Computed values

NbTiSbO6 (P-1)
functional: r2SCAN
volume: 12.3 Å³ per atom

SrCeO3 (Pnma)
functional: r2SCAN
bulk modulus: 123 GPa
experiment: bulk modulus 110.1 GPa (orthorhombic perovskite (Pbnm), powder, equation of state)

B1 TaC(100) surface
functional: r2SCAN
remark: on (100), next to C and Ta
barrier to splitting adsorbed H2 in r2SCAN: 0.69 eV
barrier to splitting gaseous H2 in r2SCAN: 0.6 eV
energy of H2's fragments side by side in r2SCAN: 0.42 eV
transition-state energy for splitting H2 in r2SCAN: 0.60 eV

Ba2ZnS3 (barium zinc sulfide) (Pnma)
functional: DD-RSH-CAM with spin-orbit coupling
calculated excess of the least direct gap over the band gap by DD-RSH-CAM: 0.00 eV

Si2Se (Cmcm)
functional: QSGW with the vertex
band gap by QSGW with the vertex: 0.90 eV
least direct gap by QSGW with the vertex: 0.90 eV

CoSbSe(100) surface (P213), atoms: as cut
functional: r2SCAN+rVV10
semilocal ionisation energy: 5.47 eV
semilocal electron affinity: 4.77 eV

LaGeSe3 (P21/c)
functional: r2SCAN+rVV10
binding energy of a hydrogen-like acceptor: 72.9 meV
orbital radius of a hydrogen-like acceptor: 6.6 Å
binding energy of a hydrogen-like donor: 55.5 meV
orbital radius of a hydrogen-like donor: 8.4 Å
static permittivity that screens a point charge: 15.5

GaAlSb2 (R3m)
functional: the study of doping limits (r2SCAN+rVV10, against HSE06's band edges)
n-type doping limit below the conduction-band bottom: -0.27 eV
p-type doping limit above the valence-band top: -0.70 eV

intermetallic Pb5Bi4 (C2/m)
functional: r2SCAN+rVV10
density: 10.75 g/cm³
energy above competing phases: 43 meV/atom
cohesive energy: 2.81 eV/atom
states at Fermi level: 0.46 per eV per atom

MnPdTe4 (manganese palladium telluride) (C2/m)
functional: r2SCAN
energy of formation: -0.34 eV per atom

CuFeO3 (copper iron oxide) (P-1)
functional: a learned potential, on slabs that it relaxed and DFT didn't
mean surface energy of the equilibrium shape, from slabs that a learned potential relaxed and DFT didn't: 0.76 J/m²
share of the equilibrium shape on its main form of face, from slabs that a learned potential relaxed and DFT didn't: 35 %
flatness of the equilibrium shape, from slabs that a learned potential relaxed and DFT didn't: 1.74
elongation of the equilibrium shape, from slabs that a learned potential relaxed and DFT didn't: 1.13
sphericity of the equilibrium shape, from slabs that a learned potential relaxed and DFT didn't: 0.84

ScTeSe (P-1)
functional: r2SCAN+rVV10
energy of formation: -1.40 eV per atom